Simulation summary

- Co2Fe [P-3m1]: rVV10 formation energy from the elements 0.04 eV/atom
- MgGeSb2 [Pna21]: r2SCAN meta-GGA formation energy from the elements -0.13 eV/atom
- Ag2Co2MgMn [P21/m]: SevenNet-l3i5 (machine-learned potential) formation energy from the elements 0.08 eV/atom
- CsCl-type indium(II) selenide [Pm-3m]: DFT-LDA (remark: doubtful: it includes the strain energy of another functional's geometry) formation energy from the elements -0.20 eV/atom [measured: InSe (R3m): formation enthalpy = -118 kJ/mol (powder, 298 K, standard enthalpy from Barin's thermochemical tables)]
- SnSi4C5 [P3m1]: DFT (PBEsol) formation energy from the elements 0.04 eV/atom
- TiSnTe4 [P3m1]: DFT-LDA formation energy from the elements -0.36 eV/atom
- Mn2FePd3 [Cmmm]: DFT-LDA formation energy from the elements 0.13 eV/atom
- ordered In0.25Ga0.75Se [P3m1]: PBE+D3(BJ) formation energy from the elements -0.52 eV/atom
- LaSn2 [Cmce]: MACE-MPA-0 (machine-learned potential) formation energy from the elements -0.55 eV/atom
- AlIn2NSb2 [I-4m2]: PET-MAD-S 1.6 (machine-learned potential) formation energy from the elements 0.04 eV/atom
- TaSnS2 [P63/mmc]: DFT (PBEsol) (remark: doubtful: it includes the strain energy of another functional's geometry) formation energy from the elements -0.93 eV/atom
- Al2AsSb [Pmm2]: r2SCAN meta-GGA formation energy from the elements -0.42 eV/atom
- Ba2CaTi3O9 [P4/mmm]: MACE-MPA-0+D3(BJ) (machine-learned potential) formation energy from the elements -3.32 eV/atom
- Co2K2MnO4 [Cc]: PBE+U formation energy from the elements -1.53 eV/atom
- calcium difluoride [Fm-3m]: DFT (PBEsol) formation energy from the elements -3.97 eV/atom [measured: formation enthalpy = -1228 kJ/mol, or -4.242 eV/atom (cubic)]
- silver gallium ditelluride [I4/mcm]: PET-MAD-S 1.6 (machine-learned potential) formation energy from the elements 0.06 eV/atom [measured: AgGaTe2 (I-42d): formation enthalpy = -0.3099 eV/atom (298 K, EMF)]